Calculated properties

r²SCAN predicts that Sc2NbGaC (P4/mmm) has an average volume per atom of 16.8 Å3/atom.

r²SCAN gives B-Ta<sub>2</sub>O<sub>5</sub> an average volume per atom of 12.0 Å3/atom. As measured, Ta2O5 (Pmmm) has a volume of 12.73 Å³/atom (diffraction).

GGA-PBEsol gives CaMn2Bi2 (P-3m1) (remark: not the ground state) an average volume per atom of 26.5 Å3/atom.

GGA-PBEsol gives W<sub>2</sub>Cu (Fmmm, No. 69) an average volume per atom of 14.4 Å3/atom.

GGA-PBEsol gives Al2PAs (R3m) an average volume per atom of 21.6 Å3/atom.

GGA-PBEsol predicts that GaSbO<sub>4</sub> (P2/c, No. 13) has an average volume per atom of 10.6 Å3/atom.

HSE predicts that TiOs<sub>2</sub>Ge (Fm-3m, No. 225) has an average volume per atom of 13.9 Å3/atom.

HSE predicts that ZrVSn (I4/mmm, No. 139) has an average volume per atom of 19.3 Å3/atom.

r²SCAN predicts that ZnAlAsS (R3m, No. 160) has an average volume per atom of 21.3 Å3/atom.

HSE gives TiNbAu (P4/nmm) (at 4 GPa) an average volume per atom of 16.7 Å3/atom.

r²SCAN predicts that YNi<sub>2</sub>Zn (R-3m, No. 166) has an average volume per atom of 16.4 Å3/atom.

PET-OMAD-S (machine-learned potential) gives Au<sub>3</sub>TaTe<sub>4</sub> (P-43m, No. 215) an average volume per atom of 30.5 Å3/atom.

LDA gives Sr<sub>3</sub>CuAg<sub>2</sub>As<sub>3</sub> (R32, No. 155) an average volume per atom of 22.9 Å3/atom.

PET-OMat-S (machine-learned potential) gives monteponite (CdO) an average volume per atom of 13.7 Å3/atom. Experiment gives it a volume of 12.95 Å³/atom (diffraction).

Stillinger-Weber (force field) predicts that ordered ZnSe<sub>0.5</sub>Te<sub>0.5</sub> (R3m, No. 160) (under biaxial strain of +2% in the (0001) plane) has an average volume per atom of 26.3 Å3/atom.

SevenNet-l3i5 (machine-learned potential) predicts that NiVP<sub>2</sub> (P6<sub>3</sub>/mmc, No. 194) has an average volume per atom of 13.1 Å3/atom.